formula	space group	measured	method	remark	highest zone-center phonon [cm⁻¹]
tetragonal K2AlH5	P4/mmm	-	DFT-HSE06	without LO-TO splitting	1516
tetragonal Mg2CdZnSe4	P-4m2	-	DFT-r2SCAN	without LO-TO splitting	333
ilmenite-type LiNbO3	-	highest zone-centre phonon 738 cm⁻¹ (powder, Raman scattering)	r2SCAN+D3(BJ)	without LO-TO splitting	793
rhombohedral Ca2BiBr	R-3m	-	DFT (LDA)	without LO-TO splitting	212
cubic IrCd2	Fm-3m	-	vdW-DF-C09	without LO-TO splitting	158
monoclinic PdSe2	P2_1/c	PdSe2 (orthorhombic puckered pentagonal layered, Pbca): highest zone-centre phonon 271.5 cm⁻¹ (300 K, Raman)	DFT (LDA)	doubtful: it relaxed to a cell whose proportions differ from the given one's by over 8%; without LO-TO splitting	225
orthorhombic Sn3Si2	Imm2	-	DFT-HSE06	without LO-TO splitting	400
cubic RhGa3	Pm-3m	-	DFT-PBEsol	without LO-TO splitting	193